Simulation summary

tetragonal Ba2 O6 Pr1 Ru1 in I4/mmm / PBEsol / cell volume per atom: 14.5 Å3/atom
tetragonal La4 P1 Se3 in I4/mmm, +2.25% biaxial strain in (001), no Poisson relaxation / HSE06 / mean density of states in a window of roughly ±0.2 eV centred on EF: 0.406 states/eV per atom
tetragonal As1 B1 Ga2 P2 in I-4m2, in the Al2BP2As lattice / PET-OMat-S (machine-learned potential) / elastic tensor component C44: 61.43 GPa / polycrystalline Poisson's ratio ν (Hill average): 0.247 / longitudinal sound velocity vl (polycrystalline): 6.078 km s⁻¹ / shear sound speed (polycrystalline): 3.524 km s⁻¹ / Debye temperature derived from elastic moduli: 441.4 K
trigonal Ba3 Ge2 O6 Sr1 in P-3m1, +2% biaxial strain in (10-10), no Poisson relaxation / rSCAN / hole conductivity effective mass (directional harmonic mean): 0.999 m0
Ta3SiC in Cmcm / LDA / mean density of states in a window of roughly ±0.2 eV centred on EF: 0.417 states/eV per atom
trigonal Bi2 Ca1 Zn2 in P-3m1 / HSE12s / mean density of states in a window of roughly ±0.2 eV centred on EF: 0.024 states/eV per atom
orthorhombic Hg2 K1 P1 Se4 in I222 / rSCAN / hole conductivity effective mass (directional harmonic mean): 0.340 m0
tetragonal Al1 Nb1 W6 in P4/mmm, (001) plane strained biaxially by +2.4% / WC / calculated Eg: 0.00 eV
rhombohedral As2 C1 V2 in R-3m, (0001) plane strained biaxially by -0.75% / r²SCAN+D3(BJ) / (0001) out-of-plane strain: 0.531 %
orthorhombic Cl1 Cr1 S1 in Pmmn, +1% biaxial strain in (001), no Poisson relaxation / HSE06 / calculated Eg: 1.71 eV
LaNa2BiS4 in P2/m, on the lattice of LaAg2BiS4 / HSE06 / calculated Eg: 2.44 eV
monoclinic Co1 Ge1 Hf2 in P2_1/m / HISS / cell volume per atom: 17.2 Å3/atom
Heusler MnCo2Sb in Fm-3m / r2SCAN / cell volume per atom: 13.3 Å3/atom
B2 USb / PBEsol (remark: without LO-TO splitting) / highest optical phonon frequency at Γ: 132 cm-1
GePtS3Se in Pm / HSE06 / calculated lowest direct bandgap: 1.816 eV
Ba5N2SeS in Cm / RS-DDH / calculated Eg: 1.58 eV
monoclinic Ge4 S1 Se1 Te2 in C2/m / PBEsol (remark: doubtful: the gap is so narrow that the bands may be crossed or inverted) / calculated Eg: 0.08 eV
monoclinic C1 Se2 Ti6 in C2/m, (001) plane strained biaxially by -1.2% / r2SCAN / cell volume per atom: 14.7 Å3/atom
orthorhombic Au1 Cu1 Pd1 Sn1 in Ama2 / r2SCAN / cell volume per atom: 16.4 Å3/atom
rhombohedral Ge1 K1 P1 in R3m / TPSS / calculated Eg: 0.88 eV
VCr2CoRh4 in I4/mmm, at 3 GPa / PBEsol (remark: doubtful) / cell volume per atom: 12.4 Å3/atom
monoclinic La1 Ru1 Si1 Sn1 in P2_1/m / PBEsol (remark: without LO-TO splitting) / highest optical phonon frequency at Γ: 403 cm-1
V3As2 in P4/m / PBEsol / cell volume per atom: 14.1 Å3/atom [experimental value: volume = 14.78 Å³/atom (diffraction)]
β-KrF2, under 1 GPa pressure / HSE06+D3 / cell volume per atom: 19.5 Å3/atom